Simulation summary

When InSc6YN8 [C2/m, #12] (under biaxial strain of -1.5% in the (001) plane) is calculated with DFT-PBEsol, the volume per atom is 11.5 Å³ per atom. When MoNb5C3B3 [P3m1, #156] is calculated with DFT-PBE, the volume per atom is 11.6 Å³ per atom. We ran DFT-PBEsol on ZrHfAl4C5 [R3m, #160] (under biaxial strain of +1.2% in the (0001) plane) and found that its volume per atom is 12.0 Å³ per atom. When Al2Cu4Pt [R3m, #160] (-1.6% [0001] uniaxial strain) is calculated with DFT-PBEsol, the volume per atom is 13.1 Å³ per atom. We ran DFT-PBE on B2 CoFe [Pm-3m] (at 15 GPa) and found that its volume per atom is 10.7 Å³ per atom. In the lab, CoFe (Pm-3m) at ambient pressure shows a volume of 11.66 Å³/atom (diffraction). When Zn4SSeTe2 [Pm, #6] (P = 1.5 GPa) is calculated with SevenNet-0 (machine-learned potential), the volume per atom is 24.8 Å³ per atom. When Cd4MgS3Se2 [Cm, #8] is calculated with DFT (LDA), the volume per atom is 19.7 Å³ per atom. We ran SevenNet-l3i5 (machine-learned potential) on Ge2ZrHfO6 [P4/mmm] and found that its volume per atom is 14.0 Å³ per atom. When TaSn2LaO6 [C2/m, #12] is calculated with DFT-PBE, the volume per atom is 16.0 Å³ per atom. When ZnMgNa2As2 [P-4m2, #115] (under biaxial strain of +1% in the (001) plane) is calculated with DFT-PBEsol, the volume per atom is 21.4 Å³ per atom. We ran SevenNet-0+D3(BJ) (machine-learned potential) on PtSnHfSe6 [P3m1, #156] (+1% [1-100] uniaxial strain) and found that its volume per atom is 23.5 Å³ per atom. When ordered In0.5Sc0.5N [R3m, #160] is calculated with MS2, the volume per atom is 15.1 Å³ per atom.